Computed values

Measurements on Sr2PdO3 (Immm) find a volume of 15.10 Å³/atom (diffraction). rev-vdW-DF2 predicts that Sr2PdO3 (Immm) has an average volume per atom of 15.2 A^3/atom. PBEsol gives a neutral magnesium monovacancy (V_Mg) in cubic Mg2Ge (24-atom cell, Mg-rich) (remark: doubtful) a ΔE_f of 1.70 eV. When HgSe (F-43m) is measured, the volume is 27.98 Å³/atom (diffraction). MACE-MPA-0 (machine-learned potential) gives cinnabar-type HgSe an average volume per atom of 29.2 A^3/atom. HSEsol predicts that a thin (001)-oriented layer of N1 Sc1 (about 9 Å thick) has a theoretical minimum vertical band gap of 1.006 eV. LDA gives a two-dimensional crystal of Cd1 Mo1 O6 Te1 (P-42_1m) (1 layer) (remark: doubtful: it includes the strain energy of another functional's geometry) a heat of formation of -1.76 eV per atom. MACE-MPA-0 (machine-learned potential) gives the Al1 Ni1 (11-20) surface (R-3m) (6.8 Å film) a surface energy per unit area of 1.64 J/m². PBE gives Cd1 Mg9 O12 Zn2 (C2/m) a hole conductivity effective mass (directional harmonic mean) of 1.076 m0 and an energy of mixing ΔE_mix (reference states: Mg3ZnO4 and Mg3CdO4, both in space group R-3m) of 10.82 meV atom⁻¹. revTPSS gives Cu substituting for Ni (next to 6 Al and 7 Ni) in Ni5Al3 (Cmmm) (under -2% of biaxial strain in the (001) plane ({110} on the underlying tetragonal axes), 5% Cu) a DOS within ~0.4 eV of E_F of 0.466 states/eV per atom. PBEsol gives C2 Nb1 Si1 (R3m) an electronic density of states at the Fermi level N(E_F) of 0.499 states/eV per atom and a Fermi velocity averaged over the Fermi surface of 3.350 10⁵ m/s. MACE-MPA-0 (machine-learned potential) gives Ba1 Bi2 Ni2 O8 (R-3) (remark: doubtful: it relaxed to a cell whose proportions differ from the given one's by over 8%) a bulk elastic modulus of 54 GPa. PBEsol predicts that copper at the zinc position (Cu_Zn) (site 2 of 2) in ordered Cd0.25Zn0.75O (Amm2) (8.33% Cu) has a M_tot per cell of 1.06 μB and a largest atomic spin magnetic moment of 0.564 μB. LDA predicts that a sheet of BiSbTe3 (R-3m) (3 layers) has an electron affinity (EA) of 4.69 eV.